DFT (PBEsol) gives a (100) slab of Ti2PtNi2 (P4/mbm) (10.1 Å thick layer) a calculated electronic band gap of 0.0 eV.
hybrid DFT (HSE06) gives strontium metasilicate (Pna2_1) a calculated electronic band gap of 6.0 eV.
hybrid DFT (HSE06) predicts that a (010) slab of Al2B2N3As (Cm) (6.6 Å thick layer) has a calculated electronic band gap of 1.7 eV.
HISS gives a 2D sheet of YPSe4 (P-1) (layer count 1) a calculated electronic band gap of 2.8 eV.
HSE06+D3 gives a 2D sheet of SiSbSe3 (R-3) (layer count 1) a calculated electronic band gap of 1.7 eV.
evGW0@r²SCAN gives Nb2S5 (C2/c) a calculated electronic band gap of 1.0 eV.
hybrid DFT (HSE06) predicts that a (110) film of CuAu5Sn4 (about 12 Å thick, with Ag for the outermost Sn) has a calculated electronic band gap of 0.0 eV.
HSEsol gives ScBN2 (P3m1) a calculated electronic band gap of 3.1 eV.
DFT (LDA) predicts that a (100) slab of YCuBC (P4/nmm) (5.3 Å thick layer) has a calculated electronic band gap of 0.0 eV.
hybrid DFT (HSE06) gives CaMgAuIn (Cmc21) a calculated electronic band gap of 0.0 eV.
r²SCAN+SOC gives BeHgS2 (Pna2_1) a calculated electronic band gap of 2.0 eV.
hybrid DFT (HSE06) predicts that Al8SiCN4S2 (Amm2) has a calculated electronic band gap of 0.0 eV.
DFT (LDA) predicts that TiNbMnRu (P4mm) has a calculated electronic band gap of 0.0 eV.
DFT (r2SCAN) gives the (001) surface of SrMg2Pt (Cmcm) (8.1 Å film) a calculated electronic band gap of 0.0 eV.
HSEsol gives GdNbO4 (C2/c) a calculated electronic band gap of 5.1 eV. Experimentally, it has a band gap of 4.93 eV (monoclinic fergusonite, powder, UV-vis diffuse reflectance).
hybrid DFT (HSE06) gives Co4CuPt3Ni6 (P1) a calculated electronic band gap of 0.0 eV.
HISS predicts that the (010) surface of BeZn3SeTe3 (Cm) (10.3 Å film) has a calculated electronic band gap of 3.1 eV.
HSE06+D3 predicts that a sheet of Zr2S3Se (Pmn21) (1 layer) has a calculated electronic band gap of 1.6 eV.
TM gives Al8N4P2SbAs (Pm) a calculated electronic band gap of 0.0 eV.
hybrid DFT (HSE06) predicts that a (100) slab of MgAuZn2 (I-4m2) (8.1 Å thick layer) has a calculated electronic band gap of 0.0 eV.
rMS-RPBEl predicts that a (110) slab of Y2PdGa (Fm-3m) (12.4 Å thick layer) has a calculated electronic band gap of 0.0 eV.
DFT (r2SCAN) predicts that a (100) slab of SrLaAgSe3 (P2_1/m) (15.3 Å thick layer) has a calculated electronic band gap of 1.6 eV.
DFT (PBEsol) predicts that a film with its surfaces parallel to the (001) planes of SrMg2Ag (roughly 13 Å in thickness, outermost Mg sites occupied by Zn) has a calculated electronic band gap of 0.0 eV.
hybrid DFT (HSE06) gives a (100) slab of Ti2Mo2N3 (I4/mmm) (4.2 Å thick layer) a calculated electronic band gap of 0.0 eV.
hybrid DFT (HSE06) gives a (001) film of La2Au4Ag3 (about 7 Å thick (on the ordered crystal's own axes), with Pt for the outermost Au) a calculated electronic band gap of 0.0 eV.
HSEsol gives a (0001) slab of Au3In3Sb (R-3) (11.2 Å thick layer) a calculated electronic band gap of 0.0 eV.
hybrid DFT (HSE06) gives Sc6O3N2 (C2/m) a calculated electronic band gap of 0.0 eV.
hybrid DFT (HSE06) predicts that a (110) slab of MgHfZrAg (P4mm) (4.5 Å thick layer) has a calculated electronic band gap of 0.0 eV.
HISS predicts that a (110) slab of Au5Zn4Al (P4/mmm) (8.9 Å thick layer) has a calculated electronic band gap of 0.0 eV.
DFT (PBEsol) gives a (100) slab of CaTl2Br4 (C2/m) (12.2 Å thick layer) a calculated electronic band gap of 3.2 eV.
DFT (PBEsol) gives ordered Cs0.4Li0.6Br (C2/m) a calculated electronic band gap of 4.4 eV.
HSEsol predicts that a (110) slab of Co2Ni3 (I4/mmm) (6.9 Å thick layer) has a calculated electronic band gap of 0.0 eV.